Simulation summary

Within DFT-PBE, NbKO2S (space group P4mm) is found to have a calculated largest eigenvalue gap in the neighborhood of the Fermi level of 1.652 eV and a calculated energy gap between occupied and unoccupied states of 1.652 eV. the hexagonal germanium oxide (0001) surface (slab thickness = 9.6 Å) was studied in HSE06@PBE, where its EA equals 4.53 eV. The (10-10) surface of wurtzite GaAs (space group P63mc) (10.4 Å film) was studied in HSE06@PBE, where its valence band maximum below the vacuum level equals 5.25 eV. Experiment gives GaAs (F-43m) an ionisation energy of 5.47 eV (vacuum-cleaved surface). A slab cut parallel to the (100) plane of CoIrGeSi (around 14 Å in thickness, indices relative to the ordered structure's axes) was studied in DFT (r2SCAN), where its E_vac − EF equals 4.64 eV. the β-germanium(IV) nitride (0001) surface (space group P63/m) (slab thickness = 4.6 Å) was studied in DFT-PBEsol, where its calculated bandgap equals 0.46 eV. Within hybrid DFT (HSE06), a freestanding sheet of boron nitride (space group P-6m2) (3L) is found to have a calculated bandgap of 5.74 eV. When BN (P-6m2) is measured, the optical gap is 5.83 eV (film, 1 layer, UV-vis absorption). Within DFT (r2SCAN), a neutral Mn vacancy in MnS (space group R-3m) (28-atom cell) (remark: doubtful: the moment doesn't fit the electron count, so bands are partly filled on this k-mesh) is found to have a net μ_spin per cell of 3.24 μB and a maximum atom-resolved spin moment of 4.279 μB. ordered Nb3Al0.5In0.5 (space group Pm-3) was studied in DFT (r2SCAN), where its D(E) averaged from about 0.4 eV below to about 0.4 eV above EF equals 1.170 states/eV per atom. Within MACE-MPA-0 (machine-learned potential), BaAg2HfO4 (space group C2/m) is found to have a volume of 18.6 Å3/atom. Within vdW-DF-C09, the CuNi (100) surface (space group C2/m) (slab thickness = 4.0 Å) (remark: doubtful: it includes the strain energy of another functional's geometry) is found to have a surface energy per unit area of 2.44 J/m². Within DFT-PBEsol, a neutral native lithium interstitial in Ag2Mg3Li3 (space group Amm2) (32-atom simulation cell) (remark: doubtful: the result may have an error that comes from the set-up or the analysis) is found to have a displacement d_max of the most displaced host atom of 2.382 Å. The (110) surface of SrB6 (space group Pm-3m) (14.8 Å film) was studied in DFT-PBE (remark: doubtful: the cell isn't fully relaxed), where its calculated bandgap equals 0.00 eV. Measurements on bulk SrB6 (cubic hexaboride (CaB6 type), Pm-3m) find a band gap of 1.0 eV (20 K, ARPES). the ordered Si0.75Ge0.25 (010) surface (space group Cc) (slab thickness 13.4 Å, H-passivated) was studied in PET-OMAD-S (machine-learned potential), where its surface energy referenced to the bulk and molecular H2 equals 0.163 J/m². Within SCAN, the C54-titanium disilicide (010) surface (slab thickness = 10.2 Å) is found to have a D(E) averaged from about 0.2 eV below to about 0.2 eV above EF of 0.524 states/eV per atom. Within rVV10, a sheet of orthorhombic GeS (space group Pnma) (2 layers) (remark: doubtful) is found to have a me* of 1.42 m_e. Within PET-MAD-S 1.6 (machine-learned potential), the (11-20) surface of Ca2N (space group R-3m) (9.0 Å film) is found to have a surface energy per unit area of 0.94 J/m². Within DFT-PBEsol, the NiCoGeSi (100) surface (space group P21) (slab thickness = 9.2 Å) (remark: doubtful: it includes the strain energy of another functional's geometry) is found to have a surface energy per unit area of 1.51 J/m². Within DFT-PBEsol, PtNi3As8 (space group R-3) is found to have a ΔHf of -0.35 eV per atom. Within SCAN, a neutral native germanium interstitial in ordered Ge1.5Si1.5N4 (space group P31c) (28-atom simulation cell) is found to have a calculated largest eigenvalue gap in the neighborhood of the Fermi level of 2.034 eV and a calculated energy gap between occupied and unoccupied states of 1.221 eV. Within revPBE, the Mo2CrVN4 (11-20) surface (space group P-3m1) (slab thickness = 7.0 Å) (remark: doubtful) is found to have a D(E) averaged from about 0.2 eV below to about 0.2 eV above EF of 0.706 states/eV per atom. A neutral vacant aluminum site (next to 1 P and 3 Sb) in ordered AlP0.5Sb0.5 (space group R3m) (28-atom simulation cell) was studied in vdW-DF-cx (remark: doubtful), where its net μ_spin per cell equals 0.234 μB and its maximum atom-resolved spin moment equals 0.019 μB. Within DFT-PBEsol, ordered ZnS0.5Te0.5 (space group P3m1) is found to have a volume of 23.3 Å3/atom. Within SevenNet-0 (machine-learned potential), a neutral In vacancy in calcite-type InBO3 (space group R-3c) (40-atom cell, from the pure elements) is found to have a formation enthalpy of 8.87 eV. the wurtzite aluminum nitride (10-10) surface (slab thickness = 10.8 Å) was studied in DFT-PBEsol, where its valence band maximum below the vacuum level equals 5.72 eV. In the lab, AlN (P63mc) shows an ionisation energy of 9.5 eV (air-exposed epitaxial film, unchanged after sputter and anneal, synchrotron ARUPS). Within DFT-PBEsol, the CoFe4 (100) surface (space group C2/m) (slab thickness = 10.5 Å) (remark: doubtful) is found to have an E_vac − EF of 4.69 eV. Within DFT (LDA), the VAlC2 (10-10) surface (space group P63mc) (slab thickness = 8.6 Å) (remark: doubtful: it includes the strain energy of another functional's geometry) is found to have a surface energy per unit area of 2.06 J/m². B substituting for Si (site 2 of 2) in SnSi2N4 (space group P21/m) (1 in 8) was studied in AM05 (remark: doubtful: it includes the strain energy of another functional's geometry), where its substitution energy equals 3.07 eV. Within DFT-PBEsol, a sheet of In2Sb6Se6TeS5 is found to have a calculated bandgap of 0.81 eV. Within DFT (r2SCAN), ordered In0.75Ga0.25P0.5As0.5 (space group Fmm2) is found to have a highest Γ-point phonon frequency of the simulation cell of 327.9 cm-1 and a mixing enthalpy with respect to P-4m2 In2PAs and P-4m2 Ga2PAs of 10.19 meV/atom. Within DFT (r2SCAN), the magnesium metavanadate (010) surface (space group C2/m) (slab thickness = 3.5 Å) is found to have a mean nearest-neighbour distance of 1.723 Å, a film thickness (nucleus to nucleus) of 2.698 Å and a shortest interatomic distance d_min of 1.659 Å. A freestanding sheet of BiSbS3 (space group P21/m) (1-layer slab) was studied in DFT (r2SCAN), where its me* equals 0.18 m_e. Within DFT (LDA), the NiCoSi4 (101) surface (space group P4/mmm) (slab thickness = 9.2 Å) is found to have an E_vac − EF of 5.13 eV.